Computed values

crystal; symmetry; functional; remark; result; observed
Ba3RhO5; No. 71; r2SCAN; -; E_form -2.28 eV/atom; -
La4O3N2; No. 63; PBE; -; "volumetric mass density 6.51 g cm⁻³; E_hull (compound itself excluded from the hull) 64 meV per atom; cohesive energy per atom 6.50 eV/atom"; -
LiTbGa6; No. 225; r2SCAN; -; average volume per atom 18.3 Å³/atom; -
double perovskite K2NaAlH6; -; r2SCAN; -; "volumetric mass density 1.71 g cm⁻³; E_hull (compound itself excluded from the hull) -31 meV per atom; cohesive energy per atom 2.38 eV/atom"; -
ScZrNi; Fmmm; PBE; -; "volumetric mass density 5.80 g cm⁻³; cohesive energy per atom 5.33 eV/atom; N(EF) 1.25 per eV per atom"; -
MgPtF6; No. 148; r2SCAN; -; average volume per atom 12.2 Å³/atom; -
LiLa2MnO6; P21/c; r²SCAN+U; -; "maximum atomic magnetic moment μ_max 2.52 μ_B; saturation magnetic polarisation Js 0.20 T; Fermi-level spin polarization magnitude 100 %; E(lowest non-FM order) − E(FM) 26 meV per magnetic atom"; -
Cr2VWO8; No. 12; r²SCAN+U; -; E_form -2.34 eV/atom; -
Cu2ZnI4; No. 82; r²SCAN+rVV10; -; net magnetization 0.00 μB per atom; -
LiBF4; No. 141; PBE; -; E_form -2.91 eV/atom; LiBF4 (P3121): formation enthalpy = -1838.4 kJ/mol, or -3.1756 eV/atom (298 K)
Mn2MoCl7; No. 5; r²SCAN+rVV10; -; E_form -1.48 eV/atom; -
Rb3NaBe2F8; No. 164; PBE; -; E_form -3.04 eV/atom; -
Sr(N3)2; I4/mcm; r2SCAN; -; average volume per atom 15.2 Å³/atom; -
As4TeSe2; Cm; r²SCAN+rVV10; -; net magnetization 0.00 μB per atom; -
TlAl2SbO6; No. 12; r²SCAN+rVV10; -; average volume per atom 14.7 Å³/atom; -
Li4Cu2PdO5; No. 47; r2SCAN; -; net magnetization 0.00 μB per atom; -
Li3SiBO5; P21; r2SCAN; -; E_form -2.63 eV/atom; -
CsAlGeO4; I-4; PBE; -; net magnetization 0.00 μB per atom; -
FeB2O3F2; P2/c; r²SCAN+U; -; average volume per atom 9.7 Å³/atom; -
Na2CoO3; No. 36; r²SCAN+rVV10; -; "maximum atomic magnetic moment μ_max 2.80 μ_B; saturation magnetic polarisation Js 0.00 T; E(lowest non-FM order) − E(FM) -309 meV per magnetic atom"; -
orthorhombic ErCrO3; -; a study of an altermagnet's splitting in HSE06 (with r²SCAN+U's k-mesh correction); from a coarse k-mesh; average altermagnetic spin splitting (HSE06) 0.022 eV; -
Y3FeNi8; No. 166; r2SCAN; -; "volumetric mass density 7.63 g cm⁻³; cohesive energy per atom 4.80 eV/atom; N(EF) 0.87 per eV per atom"; -
VFeRuSi; No. 216; r²SCAN+rVV10; -; "volumetric mass density 8.10 g cm⁻³; E_hull (compound itself excluded from the hull) 41 meV per atom; cohesive energy per atom 5.82 eV/atom; N(EF) 0.51 per eV per atom"; -
BeSnF4; No. 11; r²SCAN+rVV10; -; theoretical energy gap 4.83 eV; -
Li3La3Ir2O12; No. 1; r2SCAN; -; net magnetization 0.00 μB per atom; -
Tl3Hf2O4F3; No. 139; r2SCAN; -; "volumetric mass density 9.06 g cm⁻³; E_hull (compound itself excluded from the hull) 87 meV per atom; cohesive energy per atom 5.51 eV/atom"; -
EuZrSe3; No. 62; r2SCAN; -; average volume per atom 25.3 Å³/atom; volume = 24.99 Å³/atom (diffraction)
LuRu3SiB; No. 191; r2SCAN; -; E_form -0.58 eV/atom; -
Ag2SiSe3; No. 36; PBE; -; theoretical lowest direct bandgap 0.67 eV; -
KSiBO4; P63; r2SCAN; -; net magnetization 0.00 μB per atom; -
cubic Rb2TiF6; No. 225; r2SCAN; -; "volumetric mass density 3.51 g cm⁻³; E_hull (compound itself excluded from the hull) 19 meV per atom; cohesive energy per atom 4.79 eV/atom"; Rb2TiF6 (P-3m1): density = 3.6 g/cm³
Tl2CdSiTe4; No. 121; HSEsol; -; E_form -0.33 eV/atom; -